MnCuSb [F-43m] was studied in CHGNet 0.3.0 (machine-learned potential) (remark: not the ground state), where its average volume per atom equals 18.6 Å³/atom. InGaSb2 [Cm] was studied in PET-OMAD-S (machine-learned potential), where its lowest zone-center optical phonon frequency (negative if imaginary) equals 32.58 1/cm. Lu2SSe2 [P-6m2] was studied in HSE06@PBE, where its theoretical VBM–CBM gap equals 1.90 eV. wurtzite-stannite MgCu2SiSe4 (uniaxially strained by -4.5% along [100], zero transverse strain) was studied in revTPSS, where its harmonic mean of the directional hole effective masses equals 0.481 m₀. Within DFT (PBE), Mo2Pt2Cu [I4mm, No. 107] (same cell size and shape as Mo2Ag2Cu) is found to have a D(E) averaged from about 0.2 eV below to about 0.2 eV above EF of 0.652 states/eV per atom. MnZnTe2 [R3m] was studied in DFT (LDA) (remark: not the ground state), where its magnetic moment per atom equals 1.24 μB per atom. Within DFT (PBEsol), Sr2TiNbO6 [P4/mmm, No. 123] (biaxially strained by +1.6% in the (100) plane) is found to have an average volume per atom of 12.7 Å³/atom. Ir2PtNiSi4 [Pm, No. 6] (biaxially strained by +1.2% in the (100) plane) was studied in SevenNet-0 (machine-learned potential), where its strain energy equals 2.841 meV/atom and its average in-plane stress (tensile positive) equals 2.642 GPa. Within vdW-DF, LaAgLi [P-6m2, No. 187] is found to have an average volume per atom of 26.1 Å³/atom. Within DFT (PBE), CsRbI8 [Pc, No. 7] (+2% biaxial strain parallel to (001), zero out-of-plane strain) is found to have a strain energy of 1.051 meV/atom and an average in-plane stress (tensile positive) of 0.161 GPa. Within DFT (PBEsol), NdPd2Si2 [I4/mmm, No. 139] (biaxially strained by +1.6% in the (001) plane) (remark: doubtful: the run may have ended in a false, metastable or unconverged electronic or spin state) is found to have a magnetic moment per atom of 0.68 μB per atom. Within GW (G0W0 from PBE), cubic barium stannate [Pm-3m, No. 221] (relaxed from P4mm) is found to have a theoretical minimum direct energy gap of 2.525 eV. Experiment gives it a smallest direct gap of 3.1 eV (cubic perovskite, single crystal, optical transmission). cubic perovskite cesium lead bromide (shear strain of +5.4% between the [001] and [110] directions) was studied in CHGNet 0.3.0 (machine-learned potential) (remark: doubtful: a reported test of magnetic order or of stability may not show what is said of it), where its lowest zone-center optical phonon frequency (negative if imaginary) equals -31.62 1/cm. Within RPBE, Ga2NP [P-6m2, No. 187] (same cell size and shape as Al2NP) (remark: doubtful) is found to have a D(E) averaged from about 0.2 eV below to about 0.2 eV above EF of 0.060 states/eV per atom. BaTaO3 [Pm-3m] was studied in DFT (PBE), where its density ρ equals 8.656 g/cm3, its average nearest-neighbor distance equals 2.234 angstrom, its lattice parameter a equals 4.126 angstrom and its ⟨d⟩ from the Ta site to its 6 NNs equals 2.063 angstrom. layered hexagonal scandium nitride was studied in HSE06+D3(BJ)-ATM, where its theoretical VBM–CBM gap equals 1.50 eV. In experiments on ScN (Fm-3m), the band gap is 0.9 eV. Within GW (G0W0 from PBE), GaAlN2 [P3m1, No. 156] is found to have a theoretical minimum direct energy gap of 4.107 eV. CoCuAl2 [P3m1, No. 156] was studied in MACE-MPA-0 (machine-learned potential), where its Voigt–Reuss–Hill shear modulus equals 45.56 GPa, its VRH Young's modulus equals 121.8 GPa, its c11 equals 184.1 GPa, its c12 equals 95.61 GPa, its c13 equals 84.84 GPa and its c33 equals 221.8 GPa. InScZnO4 [R3m] (+1.5% uniaxial strain along [1-100]) was studied in DFT (PBEsol), where its avg. transverse strain εT equals -0.527 %. Within DFT (PBE), GeTiO4 [F-43m, No. 216] is found to have an average volume per atom of 23.1 Å³/atom. Within DFT (r2SCAN), an atomically thin sheet of SnGeRhVTe6 (remark: doubtful) is found to have an ionization energy of 4.94 eV. Y2ScGaN4 [P2/m, No. 10] was studied in PET-OMAD-S+D3(BJ) (machine-learned potential), where its ΔHf equals -1.54 eV atom⁻¹. Within MACE-MPA-0 (machine-learned potential), Mn2Al2PbSi [P4mm] is found to have an incompressibility of 80 GPa. Within DFT (PBEsol), WNbCSi [R3m, No. 160] (biaxially strained by +3.6% in the (0001) plane) is found to have a D(E) averaged from about 0.2 eV below to about 0.2 eV above EF of 0.709 states/eV per atom, an avg. Fermi velocity vF of 3.910 10⁵ m/s, a strain energy of 20.39 meV/atom and an average in-plane stress (tensile positive) of 7.191 GPa. H2TaVS6 [R3, No. 146] was studied in SevenNet-l3i5 (machine-learned potential) (remark: doubtful: it includes the strain energy of another functional's geometry), where its ΔHf equals -0.30 eV atom⁻¹. PtNi3SiGe3 [Pm, No. 6] was studied in LDA (VWN), where its D(E) averaged from about 0.2 eV below to about 0.2 eV above EF equals 0.317 states/eV per atom. InAl2Sb3 [Imm2] was studied in DFT (r2SCAN), where its incompressibility equals 52 GPa. Within DFT (PBEsol), CSi3 [P3m1] (+2.4% uniaxial strain along [0001]) is found to have a lattice parameter a of 3.316 angstrom, a unit-cell parameter c of 6.067 angstrom, a density ρ of 2.766 g/cm3, an average nearest-neighbor distance of 2.027 angstrom, a smallest first-neighbour distance of silicon of 1.926 angstrom and a maximum distance from Si to its first-shell neighbors of 2.379 angstrom. Within LAK, hafnium silicate [P-4m2, No. 115] (same cell size and shape as HfTiO4) is found to have a theoretical VBM–CBM gap of 1.83 eV. When unstrained HfSiO4 (amorphous) is measured, the band gap is 6.0 eV. Within DFT (PBE), InAlSb2 [P3m1, No. 156] (remark: without LO-TO splitting) is found to have an ω_max(Γ) of 296 1/cm. MnO [C2/m] was studied in DFT (LDA), where its magnetic moment per atom equals 1.54 μB per atom. Within DFT (PBEsol), A15 trimolybdenum silicide [Pm-3n, No. 223] (biaxially strained by -3% in the (110) plane) is found to have a strain energy of 41.56 meV/atom and an average in-plane stress (tensile positive) of -15.92 GPa.